Computed values

Formula; Symmetry; System; measured; Theory; Remark; Result
Zn5S3Se2; Imm2; -; -; PBEsol; -; volume 20.4 Å³/atom
CuAgLaGe2(100) surface; I-4m2; t_film = 4.3 Å; -; vdW-DF3-opt2; -; density of states within about 0.2 eV of the Fermi level 0.496 states/eV per atom
Al2BAs3; Imm2; -; -; LAK; -; calculated smallest direct gap 1.696 eV
AlTa2Hf2C3; P6_3/mmc; -; -; PET-OMAD-S (machine-learned potential); -; bulk modulus 199 GPa
Pt3HfSe5Te3; P3m1; point defect As(Se) (site 4 of 5), 1/15 substitution; -; PET-OMat-S (machine-learned potential); doubtful: it includes the strain energy of another functional's geometry; substitution energy 0.32 eV
GaNa4I5(100) surface; C2/m; t_film = 19.7 Å; -; HSE06; -; calculated band gap 3.59 eV
CaBi2F8; -; (100) film, about 8 Å thick (on the ordered crystal's own axes), with Cl for the outermost F; -; LDA; -; ionization energy 5.58 eV
Ba4Sr3Ca2; C2/m; -; -; PET-MAD-S 1.6 (machine-learned potential); -; volume 55.6 Å³/atom
Ni5Ge3; P6_3/mcm; point defect Va(Ni)^{0} (8-fold site), 32-atom cell, Ni-rich growth conditions; -; PET-OMat-S (machine-learned potential); -; defect formation energy 0.42 eV
Ga4NiRh3Ca2; P-4m2; point defect Ca(i)^{0}, 30-site supercell; -; r2SCAN; -; density of states within about 0.4 eV of the Fermi level 0.406 states/eV per atom
B2 RuV; Pm-3m; -; volume 13.37 Å³/atom (diffraction); HSEsol; doubtful: a missing or small moment may come from starting with too little spin, or none; volume 12.8 Å³/atom
ZrIrSn; P-62c; Mn substituting for Ir (10-fold site), 1 in 12; -; r2SCAN+rVV10; doubtful; substitution energy 2.46 eV
ScBa2O4(100) surface; I4/mmm; t_film = 6.2 Å; -; r2SCAN; -; "mean distance to the nearest neighbour 2.248 Å; distance between the film's outermost nuclei 4.322 Å; shortest distance between two atoms 2.015 Å"
Al2K2SeSTe2; C2; -; -; PET-OMAD-S (machine-learned potential); -; energy of formation -0.92 eV/atom
V3Ti2Si4(100) surface; P2_1/c; t_film = 12.1 Å; -; HSE06; -; calculated band gap 0.00 eV
TlCaI3; P2_1/m; two-dimensional structure, 1L; -; r2SCAN+rVV10; -; ionization energy 6.20 eV